Calculated properties

Task: estimate the DFT (PBEsol) result for ZnO (space group P63mc) (remark: without LO-TO splitting).
Answer: highest-frequency Γ mode without LO–TO splitting 541 cm^-1

Task: estimate the vdW-DF-cx result for α-AgGaO2 (space group R-3m) (remark: without LO-TO splitting).
Answer: highest-frequency Γ mode without LO–TO splitting 654 cm^-1
Experiment gives it a highest zone-centre phonon of 674 cm⁻¹ (3-layer polytype, powder, Raman).

Q: What does r2SCAN meta-GGA give for IrSb3 (space group Im-3) ([111] axis strained by -2.4%, remaining dimensions unchanged) (remark: without LO-TO splitting)?
A: The highest-frequency Γ mode without LO–TO splitting is 221 cm^-1.

Task: estimate the DFT (PBEsol) result for LaYO3 (space group P-3m1) (+1% biaxial strain in the (10-10) plane, other dimensions held) (remark: without LO-TO splitting).
Answer: highest-frequency Γ mode without LO–TO splitting 535 cm^-1

Task: estimate the PET-MAD-S 1.6 (machine-learned potential) result for Cd2SeTe (space group P-4m2) (under biaxial strain of +3% in the (001) plane, other dimensions fixed) (remark: without LO-TO splitting).
Answer: highest-frequency Γ mode without LO–TO splitting 141 cm^-1

Q: What does PET-OMAD-S (machine-learned potential) give for Cd4HgS5 (space group P63mc) (remark: without LO-TO splitting)?
A: The highest-frequency Γ mode without LO–TO splitting is 293 cm^-1.

Q: What does PET-OMat-S (machine-learned potential) give for wurtzite GaN (space group P63mc) (+1.5% biaxial strain in the (0001) plane, other dimensions held) (remark: without LO-TO splitting)?
A: The highest-frequency Γ mode without LO–TO splitting is 650 cm^-1.
Experimentally, unstrained GaN (P63mc) has a highest zone-centre phonon of 692 cm⁻¹ (300 K, inelastic x-ray scattering).

Q: What does MACE-MPA-0 (machine-learned potential) give for WZrSi4 (space group F222) (remark: without LO-TO splitting)?
A: The highest-frequency Γ mode without LO–TO splitting is 375 cm^-1.

Q: What does rigid-ion Morse (force field) give for Sc2GeSiO7 (space group Cm) (remark: without LO-TO splitting)?
A: The highest-frequency Γ mode without LO–TO splitting is 1041 cm^-1.

Task: estimate the DFT-LDA result for cubic AlLaO3 (-3% axial strain in the [111] direction) (remark: without LO-TO splitting).
Answer: highest-frequency Γ mode without LO–TO splitting 733 cm^-1

Task: estimate the MACE-MPA-0+D3(BJ) (machine-learned potential) result for PbSiAs2 (space group R3m) (remark: without LO-TO splitting).
Answer: highest-frequency Γ mode without LO–TO splitting 374 cm^-1

Task: estimate the PET-OMat-S (machine-learned potential) result for Fe3CoB4 (space group Pm) (remark: without LO-TO splitting).
Answer: highest-frequency Γ mode without LO–TO splitting 746 cm^-1